glaserite-type Tl2MoO4: calculated and measured properties

### Volume
| source | value | notes |
|---|---|---|
| DFT-r2SCAN | 19.76 Å³/atom | calculated |
| r²SCAN+rVV10 | 19 Å³/atom | calculated |
| expt. | 19.68 Å³/atom | 350 K, diffraction |